compound & symmetry & system & functional & computed smallest direct gap [eV] & expt. \\
\hline
ordered In₀.₂Ga₀.₈As & R3m & - & DFT (r2SCAN) & 0.431 & In0.2Ga0.8As (alloy, F-43m): band gap = 1.13 eV (film, 300 K, direct, epitaxial single crystal on (100) GaAs, n = 1e17 to 1e18 cm-3, electroreflectance) \\
c-Hf₃N₄ & - & - & HISS+SOC & 2.327 & band gap = 1.8 eV (at an unstated temperature, by x-ray absorption and emission) \\
MgCdZn2Te4 & R3m & - & DSH & 2.398 & - \\
2H-ScCuO2 & P63/mmc & -1% uniaxial strain along [1-100] & r2SCAN+D3(BJ)-ATM & 2.562 & unstrained ScCuO2 (3-layer polytype, R-3m): optical gap = 3.88 eV (powder, UV-vis absorption spectra) \\